formula, space group, system, experiment, theory, remark, result
spinel Zn₂SiO₄, -, -, Zn2SiO4 (R-3): volume = 12.46 Å³/atom (diffraction), OFR2, -, volume 9.7 Å³/atom
B2 BaTe, -, -, -, hybrid DFT (HSE06), without LO-TO splitting, highest zone-center phonon 68 cm-1
Zn₄HgSeTe₄, I4̄, -, -, hybrid DFT (HSE06), -, density 6.056 g/cm³; mean distance to the nearest neighbour 2.597 Å; lattice constant a 9.694 Å; lattice constant c 6.137 Å; mean distance from the Zn site to its 4 nearest neighbours 2.622 Å
lithium yttrium phosphide Li₃YP₂, P3̄m1, -, -, DFT-PBEsol, -, bulk modulus 66 GPa
Hf2Mo, I4/mmm, -, -, DFT-PBEsol, -, formation energy -0.01 eV/atom
strontium lead chloride SrPbCl₄, P4/mmm, on the lattice of BaPbCl4, -, hybrid DFT (HSE06), -, calculated smallest direct gap 4.861 eV
2H-TaS2, P63/mmc, -1.5% uniaxial strain along [1-100], -, rev-vdW-DF2, -, "density of states within about 0.2 eV of the Fermi level 0.771 states/eV per atom; energy relative to the unstrained cell 2.357 meV/atom; uniaxial stress, positive in tension -2.749 GPa"
Zr₂Zn₂GaSn intermetallic, P6̄m2, on the lattice of Zr2Zn2GaAl, -, HSEsol, -, density of states within about 0.2 eV of the Fermi level 0.212 states/eV per atom
cesium tin hydride CsSnH, P2₁/m, -, -, DFT (r2SCAN), -, lowest optical phonon at the zone centre (negative if imaginary) 46.55 cm⁻¹
Pb₃Sn₃Se₂S₄, P1, -, -, rVV10, -, formation energy -0.55 eV/atom
ScAg₃As₂O₈, C2/m, at 6 GPa, -, hybrid DFT (HSE06), -, volume 12.8 Å³/atom
InBr₂I, P6₃/mmc, -, -, DFT-PBEsol, -, formation energy -0.48 eV/atom
Sc₂Si₂S₇, C2/m, -, -, AM05, -, formation energy -1.01 eV/atom
CrPtS2, R-3m, -, -, DFT (r2SCAN), doubtful: it relaxed to a cell whose proportions differ from the given one's by over 8%, density of states within about 0.2 eV of the Fermi level 0.417 states/eV per atom; mean Fermi velocity 4.423 10⁵ m/s; spin polarisation near the Fermi level 20.75 %; largest spin moment on one atom 2.747 μB
hafnium gallium oxide Hf₂GaO, R3m, on the lattice of Ti2GaO, -, DFT (r2SCAN), -, density of states within about 0.2 eV of the Fermi level 0.726 states/eV per atom; mean Fermi velocity 2.722 10⁵ m/s
KAlSbH, R3m, -, -, DFT-PBEsol, -, formation energy -0.32 eV/atom
MgHg2Zn2Se5, I-4m2, -, -, DFT-PBEsol, -, calculated smallest direct gap 0.194 eV
magnesium beryllium mercury sulfide MgBeHg₂S₄, I4̄2m, -, -, DFT-PBEsol, -, calculated band gap 1.09 eV
ZnSiPSb, Cc, -, -, PBEsol+D3(BJ), -, volume 21.9 Å³/atom
SbAl₃As₄, P3m1, -, -, DFT-PBEsol, without LO-TO splitting, highest zone-center phonon 356 cm-1
hexagonal Pd₂Ge, -, -, -, DFT-PBEsol, -, resistivity at 300 K 16.5 μΩ cm
barium strontium cadmium nitride BaSrCd₄N₄, C2/m, -, -, DFT-PBEsol, doubtful: it relaxed to a cell whose proportions differ from the given one's by over 8%, volume 16.8 Å³/atom
GeSi₃, Cmcm, -1.5% biaxial strain in the (001) plane, -, DFT-PBEsol, -, volume 20.2 Å³/atom
Zr₈LiPdAg₂ intermetallic, I4/mmm, +4.5% shear strain between [100] and [001], -, DFT (r2SCAN), without LO-TO splitting, highest zone-center phonon 420 cm-1